## Co3Ge2 [P-6m2, hexagonal], +0.75% uniaxial strain along [0001]
CHGNet 0.3.0 (machine-learned potential) results
energy relative to the unstrained cell: 0.399 meV/atom
uniaxial stress, positive in tension: 1.345 GPa

## ReMgSrBaO6 [F-43m, cubic], +0.75% uniaxial strain along [001]
PW91 results
calculated band gap: 0.00 eV

## Zn2Hg2PbS5 [Imm2, orthorhombic]
revTPSS results
energy of formation: -0.36 eV per atom

## GeC5Si2 [Cm], -2% uniaxial strain along [100]
GFN1-xTB (tight binding) results
energy relative to the unstrained cell: 6.093 meV/atom
uniaxial stress, positive in tension: -9.877 GPa

## Pb5C3Ge2 [P3m1, trigonal], at 1.5 GPa
rev-vdW-DF2 results
density of states within about 0.2 eV of the Fermi level: 0.292 states/eV per atom

## ordered Hf2In0.5Al0.5C [P-6m2, hexagonal]
GGA-PBEsol results
volume: 16.7 Å³ per atom

## β-cobalt metal
GGA-PBE results
volume: 10.9 Å³ per atom
lab value: volume = 11.13 Å³/atom (291 K, diffraction)

## Li6Cr2MnF18 [P-3m1]
PBE+U results
lattice constant a: 8.663 Å
lattice constant c: 4.498 Å

## Pb3C2Ge [P3m1]
PW91 results
remark: doubtful: the k-mesh, or the interpolation on it, may be too coarse
density of states within about 0.2 eV of the Fermi level: 0.227 states/eV per atom

## Sn2Cu3Ag3 [Amm2, orthorhombic]
PET-OMat-S (machine-learned potential) results
energy of formation: 0.05 eV per atom

## Ge5Si [P2/m, monoclinic]
GFN1-xTB (tight binding) results
remark: without LO-TO splitting
top optical phonon: 315 cm⁻¹

## CuBiSCl2 [Cmcm], -3% uniaxial strain along [010]
GGA-PBEsol results
remark: doubtful: it relaxed to a cell whose proportions differ from the given one's by over 8%
energy relative to the unstrained cell: 1.604 meV/atom
uniaxial stress, positive in tension: -0.903 GPa

## zinc-blende ZnS [F-43m, cubic], +1.6% uniaxial strain along [001]
SCAN results
mean electron mass: 0.19 electron masses
lab value: unstrained ZnS (zincblende, F-43m): electron mass = 0.34 m_e (average mass at zone centre)

## SnHfS4 [P2/m, monoclinic]
DFT-LDA results
remark: doubtful: it includes the strain energy of another functional's geometry
energy of formation: -1.04 eV per atom

## InGaZnO4 [R3m]
GGA-PBEsol results
mean electron mass: 0.19 electron masses
lab value: InGaZnO4 (amorphous): electron mass = 0.34 m_e

## ordered Ba0.5Sr0.5Sn3 [Fm-3m, cubic]
GGA-PBE results
remark: doubtful: the k-mesh, or the interpolation on it, may be too coarse
density of states within about 0.2 eV of the Fermi level: 0.365 states/eV per atom